| compound | space group | case | method | remark | result | measured |
|---|---|---|---|---|---|---|
| YLuTa2O8 | No. 5 | -2.4% biaxial strain in the (001) plane | mBJ | - | mean electron effective mass 2.04 m_e | - |
| SbMnO3 | No. 194 | - | SevenNet-l3i5 (machine-learned potential) | without LO-TO splitting | highest zone-center phonon frequency 525 cm-1 | - |
| zinc-blende InP | F-43m | -4.5% biaxial strain in the (001) plane | SCAN | without LO-TO splitting | highest zone-center phonon frequency 321 cm-1 | unstrained InP (zinc blende, F-43m): highest zone-centre phonon = 305 cm⁻¹ (single crystal, 300 K, Raman scattering) |
| AlBP2 | P3m1 | - | PET-MAD-S 1.6 (machine-learned potential) | without LO-TO splitting | highest zone-center phonon frequency 699 cm-1 | - |
| cubic SrRuO3 | No. 221 | - | MS2 | not the ground state | density of states within about 0.2 eV of the Fermi level 0.223 states/eV per atom; spin polarisation near the Fermi level -88.02 %; largest spin moment on one atom 1.369 μB | SrRuO3 (Pnma): ordered moment = 1.4 μB (for Ru, neutron powder diffraction) |
| HfRhGe | P-62m | -2% biaxial strain in the (0001) plane | GGA-PBEsol | - | density of states within about 0.2 eV of the Fermi level 0.543 states/eV per atom; energy relative to the unstrained cell 10.86 meV/atom; mean in-plane stress, positive in tension -5.878 GPa | - |
| TaReS2Te2 | No. 156 | - | r²SCAN+D3(BJ) | - | formation energy -0.45 eV/atom | - |
| PtSSe | - | sheet, +1.6% biaxial strain in its plane | GGA-PBEsol | - | mean distance to the nearest neighbour 2.441 Å; height between the outermost atoms 2.458 Å; shortest distance from Pt to its first shell of neighbours 2.419 Å; longest distance from Pt to its first shell of neighbours 2.483 Å | - |
| RbF | F-43m | - | GGA-PBE | - | density 2.793 g/cm³; mean distance to the nearest neighbour 2.722 Å; lattice constant a 6.287 Å; shortest distance from Rb to another atom 2.722 Å | RbF (rock salt, Fm-3m): density = 3.843 g/cm³ (polycrystal) |
| MnFeCoSn | No. 216 | -0.75% uniaxial strain along [110] | GGA-PBEsol | - | volume 12.7 Å³/atom | - |
| CuGe2SnO5 | No. 156 | - | rev-vdW-DF2 | - | density 5.095 g/cm³; mean distance to the nearest neighbour 2.021 Å; lattice constant a 3.174 Å; lattice constant c 15.22 Å; mean distance from the Cu site to its 3 nearest neighbours 1.833 Å | - |
| AuCuSn2 | No. 44 | - | DFT-LDA | - | lattice constant a 4.224 Å; lattice constant b 10.38 Å; lattice constant c 7.242 Å; density 10.42 g/cm³; mean distance to the nearest neighbour 2.610 Å | - |
| K2AuCuO4 | Amm2 | - | SevenNet-0 (machine-learned potential) | without LO-TO splitting | highest zone-center phonon frequency 587 cm-1 | - |
| cubic SrTiO3 | - | - | GGA-PBEsol | - | volume 11.8 Å³/atom | volume = 11.85 Å³/atom (diffraction) |
| PbSnF4 | No. 20 | +1% biaxial strain in the (010) plane | r²SCAN | - | volume 17.9 Å³/atom | - |
| TiN | - | - | WC | - | density of states within about 0.2 eV of the Fermi level 0.404 states/eV per atom | - |
| Hf3SiO8 | No. 71 | -1.6% uniaxial strain along [010] | GGA-PBEsol | - | longest distance from Si to its first shell of neighbours 1.918 Å; mean transverse strain 0.203 % | - |
| SrPbSe2 | No. 166 | on the lattice of CaPbSe2 | DFT-LDA | without LO-TO splitting | highest zone-center phonon frequency 170 cm-1 | - |
| Mn2P2S3Se3 | No. 146 | - | r²SCAN+rVV10 | doubtful | hole mass (harmonic mean over directions) 0.914 m_e | - |
| Sn5Si3 | P3m1 | +1.5% biaxial strain in the (0001) plane | PW91 | - | volume 31.1 Å³/atom | - |
| Ag2InSbO5 | No. 99 | - | GGA-PBEsol | - | density of states within about 0.2 eV of the Fermi level 0.525 states/eV per atom | - |
| gamma-Li3PO4 | - | - | GGA-PBEsol | - | mean electron effective mass 0.62 m_e | - |
| CoPd | No. 12 | - | GGA-PBE | - | density of states within about 0.2 eV of the Fermi level 1.176 states/eV per atom; mean Fermi velocity 2.657 10⁵ m/s; spin polarisation near the Fermi level -78.05 %; largest spin moment on one atom 1.968 μB | Co0.5Pd0.5 (alloy, Fm-3m): ordered moment = 1.97 μB (for Co, magnetic diffuse neutron scattering) |
| CdSnO2 | No. 99 | - | DFT-LDA | - | formation energy -1.22 eV/atom | - |